| crystal | symmetry | system | functional | calculated Eg^dir [eV] | experiment |
|---|---|---|---|---|---|
| hexagonal silver indium oxide | P63/mmc | in the unit cell of AgGaO2 | GLLB-SC | 2.459 | unstrained AgInO2 (3-layer polytype, R-3m): smallest direct gap 3.0 eV (powder, diffuse reflectance) |
| α-quartz silicon dioxide | - | - | GW (G0W0@PBE) | 9.074 | SiO2 (P42/mnm): optical gap 8.75 eV (single crystal, 290 K, optical absorption threshold) |